First-principles data

[r2SCAN meta-GGA] RbLiWO4 (I-4) (remark: doubtful): directional harmonic mean hole mass ⟨1/m_h*⟩⁻¹ = 4.558 mₑ
[DFT-LDA] half-Heusler TiPtGe (F-43m), +2% uniaxial strain along [111], other dimensions held: computed lowest direct bandgap = 1.711 eV
[HSE06 hybrid DFT] ZnRu2B2 (P4/mbm, no. 127): volume per atom = 10.2 Å^3/atom
[DFT (PBEsol)] Cd6SeTe5 (P-4m2): electron effective mass m* = 0.05 mₑ
[r2SCAN meta-GGA] SrAg2PbCl6 (R-3, no. 148): length of lattice vector a = 7.060 Å, lattice constant c = 20.38 Å, theoretical density = 4.095 g/cc, mean nearest-neighbour (NN) spacing = 2.733 Å, smallest first-neighbour distance of chlorine = 2.692 Å, longest Cl–X distance (X = first-shell neighbor) = 2.900 Å
[DFT (PBEsol)] B2NP (P3m1, no. 156), -1.5% biaxial strain in the (11-20) plane: volume per atom = 8.5 Å^3/atom
[r2SCAN meta-GGA] Mg3Sr3As4P2 (P-62m): E_f = -0.91 eV/atom
[r2SCAN meta-GGA] NbNi2Al (P4/mmm, no. 123): E_f = -0.44 eV/atom
[HSE06 hybrid DFT] beta-molybdenum digermanide (I4/mmm, no. 139), +1.6% uniaxial strain along [001]: computed band gap = 0.00 eV [experiment: unstrained MoGe2 (phase not stated): band gap 0 eV (metallic, no gap)]
[HISS] Ge7Si3 (R3m, no. 160): computed band gap = 1.21 eV
[HSE06 hybrid DFT] Y2Sc2AlN5 (R3m, no. 160), +1% uniaxial strain along [1-100]: average lateral strain = -0.247 %
[r2SCAN meta-GGA] Na2BrCl (P4/mmm): energy of mixing ΔE_mix (reference states: NaBr and NaCl, both in space group Fm-3m) = 12.48 meV/atom
[optPBE-vdW] NbVRh4Sn2 (Cmmm, no. 65) (remark: not the ground state): DOS within ~0.4 eV of E_F = 0.725 states/eV per atom, spin polarization near E_F = 35.32 %, largest on-site spin moment = 1.571 μB, energy of mixing ΔE_mix (reference states: VRh2Sn and NbRh2Sn, both in space group I4/mmm) = -0.830 meV/atom
[r2SCAN+D3(BJ)] CuAlCOCl4 (P-1, no. 2): volume per atom = 22.9 Å^3/atom [experiment: volume 24.41 Å³/atom (298 K, diffraction)]
[MS0] KIrS2 (R3m): E_f = -0.70 eV/atom
[PET-OMat-S (machine-learned potential)] Y2FeZnC (P4/mmm): G_VRH = 56.58 GPa, VRH Young's modulus = 143.2 GPa, C11 = 207.2 GPa, C12 = 25.22 GPa, C13 = 39.55 GPa, C33 = 313.2 GPa
[r2SCAN meta-GGA] NaLiAg2HfS4 (P-42m, no. 111), -2% biaxial strain in the (001) plane: strain energy per atom = 4.711 meV/atom, mean in-plane normal stress in the tension-positive convention = -1.563 GPa
[optB88-vdW] GeSi7C2 (R3m), -2% biaxial strain in the (0001) plane: DOS within ~0.2 eV of E_F = 0.142 states/eV per atom
[r2SCANh] ScSbNi2O6 (R3), -0.5% biaxial strain in the (11-20) plane (remark: not the ground state): total magnetic moment per atom = 0.40 μB/atom
[MACE-MPA-0+D3(BJ) (machine-learned potential)] B3 beryllium telluride, +1.5% shear strain between [110] and [001]: strain energy per atom = 0.840 meV/atom, shear stress = 0.802 GPa
[r2SCAN meta-GGA] AgCuTl2S4 (I-42m, no. 121), +1.2% biaxial strain in the (001) plane: length of lattice vector a = 5.892 Å, lattice constant c = 11.08 Å, theoretical density = 6.115 g/cc, mean nearest-neighbour (NN) spacing = 2.397 Å, smallest first-neighbour distance of thallium = 2.595 Å, longest Tl–X distance (X = first-shell neighbor) = 2.595 Å
[HSE06 hybrid DFT] SrLaAg2Ga2 (P-3m1, no. 164): computed band gap = 0.00 eV
[r2SCAN meta-GGA] Mn2PtGe (P4/mmm, no. 123), -2.4% uniaxial strain along [100]: computed band gap = 0.00 eV
[DFT-LDA] Mn2Pb (P6_3/mmc, no. 194): DOS within ~0.4 eV of E_F = 1.035 states/eV per atom, spin polarization near E_F = -32.23 %, largest on-site spin moment = 2.889 μB